First-principles data

ZnIrBa2O6 (Fm-3m, no. 225), (001) biaxial strain, ε∥ = +2%, ε⊥ = 0 by PBEsol (remark: not the ground state) => net moment 0.28 μB/atom
SnC (Imm2), on the lattice of GeC by PET-MAD-S 1.6 (machine-learned potential) => lowest optical phonon at the zone centre (negative if imaginary) 104.0 cm⁻¹
TiMoSiGe3 (C2, no. 5) by HSE06 => density of states within about 0.4 eV of the Fermi level 0.286 states/eV per atom
Na2GeTeO6 (R-3, no. 148), using the Na2TiTeO6 cell parameters by HSE06 => computed smallest direct gap 1.974 eV
Ge4Sn2S4TeSe (Cm, no. 8) by HSE06 => energy of formation -0.19 eV/atom
Au3Pt2Y (Imm2, no. 44) by PBEsol => volume 18.1 Å³/atom
Zn2SSe (P-4m2, no. 115), (001) biaxial strain, ε∥ = +2.4%, ε⊥ = 0 by HLE17 => computed band gap 2.45 eV
InAgS2 (R3m, no. 160) by r2SCAN => density of states within about 0.2 eV of the Fermi level 0.149 states/eV per atom
AlYGe (P-6m2, no. 187) by r2SCAN => volume 20.7 Å³/atom; vs observed: AlYGe (Cmcm): volume = 20.31 Å³/atom (diffraction)
Al2Y (I4/mmm), on the lattice of Mg2Y by revTPSS => density of states within about 0.2 eV of the Fermi level 0.916 states/eV per atom, mean Fermi velocity 5.094 10⁵ m/s
K3BrCl2F6 (C2/m, no. 12) by PBEsol => mean distance from Cl to its 2 nearest neighbours 1.869 Å, mean distance from Br to its 2 nearest neighbours 1.973 Å
SnTaSi2CGe3 (Cm, no. 8) by LDA => density of states within about 0.2 eV of the Fermi level 0.325 states/eV per atom
In3Al3Co4Mn2 (I4/mmm, no. 139) by PBEsol+DMFT => computed band gap 0.00 eV
Ni2Cl5F3 (Cm) by PBEsol (remark: not the ground state) => density 2.767 g/cm³, mean distance to the nearest neighbour 1.988 Å, lattice constant a 10.54 Å, lattice constant b 7.512 Å, lattice constant c 7.444 Å, β of the conventional cell 134.3 °
Cu2ZnSiS4 (Pc), +0.75% biaxial strain in the (001) plane by PET-MAD-S 1.6+D3(BJ) (machine-learned potential) => volume 17.8 Å³/atom; vs observed: unstrained Cu2ZnSiS4 (Pmn21): volume = 18.26 Å³/atom (296 K, diffraction)
perovskite ZnKF3 (Pm-3m, no. 221), (001) in-plane biaxial strain of +3% by r2SCAN => volume 13.8 Å³/atom; vs observed: unstrained ZnKF3 (Pm-3m): volume = 13.29 Å³/atom (diffraction)